First-principles data

GGA-PBEsol gives YPaO₄ (space group I4₁/amd, No. 141) ((001)-plane biaxial strain: +4.5%, cell clamped out of plane) a reciprocal of the direction-averaged inverse hole effective mass of 1.112 mₑ, a ΔE vs. the undeformed cell of 72.39 meV atom⁻¹ and an average in-plane stress (σ_xx + σ_yy)/2 (tensile > 0) of 18.54 GPa.
GGA-PBE predicts that MgCdCo₄O₆ (space group P3m1, No. 156) (+2.25% (0001) biaxial strain) has a net spin moment of 1.00 μ_B/atom.
rSCAN predicts that FePO₄-II (in the ferromagnetic phase) has a highest spin magnetic moment among all atomic sites of 4.182 μB. In the lab, FePO4 (Pnma) shows an ordered moment of 4.15 μB (for Fe, at 2 K, by neutron diffraction, on a powder).
AM05 predicts that Fe₂Co₃Pt₃ (space group P-4m2, No. 115) has a volume per atom of 12.5 Å^3/atom.
MACE-MPA-0 (machine-learned potential) predicts that InGa₃P₃As (space group Cm, No. 8) has a formation energy from the elements of -0.36 eV/atom.
r²SCAN predicts that IrNiSi₂ (space group Pmm2, No. 25) (+1% (001) biaxial strain) has a DOS within ~0.2 eV of E_F of 0.276 states/eV per atom and a mean Fermi velocity ⟨v_F⟩ of 5.601 10⁵ m/s.
GGA-PBE predicts that a sheet of Pb3GeSSe2Te (-0.75% uniaxial strain along a shortest lattice vector) (remark: doubtful) has a longest Pb bond length in the first coordination shell of 3.197 Å.
PBE+D3(BJ) gives K₂Hg₃Ge₂Te₈ (space group C2, No. 5) (remark: doubtful: it includes the strain energy of another functional's geometry) a formation energy from the elements of -0.26 eV/atom.
PET-MAD-S 1.6 (machine-learned potential) predicts that Na₂WTlF₆ (space group Fm-3m, No. 225) has a formation energy from the elements of -2.07 eV/atom.
GGA-PBE gives a nanosheet of VSSe (in-plane strain: +1%, biaxial) an average nearest-neighbour interatomic distance of 2.389 Å, a distance between the outermost atomic planes of 3.150 Å, a shortest V–neighbor distance in the first coordination shell of 2.331 Å and a longest V bond length in the first coordination shell of 2.538 Å.
GGA-PBE predicts that Ti₂PdAu (space group Pmm2, No. 25) has a volume per atom of 16.3 Å^3/atom.
MACE-MPA-0 (machine-learned potential) predicts that HfSnO₄ (space group Cmmm, No. 65) has a total energy with respect to the P-4m2 structure of -93.86 meV atom⁻¹.
SevenNet-0 (machine-learned potential) predicts that GaN has a volume per atom of 11.7 Å^3/atom. Experiment gives it a volume of 11.52 Å³/atom (diffraction).
PET-OMat-S (machine-learned potential) predicts that YTaP2Cl2 (space group R-3m) (remark: without LO-TO splitting) has a highest optical phonon frequency at Γ of 355 1/cm.
PBE+D3(BJ) predicts that ZrTiSe2Te2 (space group P2/m) (-2.4% biaxial strain in the (001) plane, other dimensions held) has an average nearest-neighbour interatomic distance of 2.646 Å, a shortest Se–neighbor distance in the first coordination shell of 2.583 Å and a longest Se bond length in the first coordination shell of 2.647 Å.
GGA-PBE predicts that delafossite CuTaN₂ (-1.6% (10-10) biaxial strain) has a theoretical direct gap E_g,dir of 0.849 eV.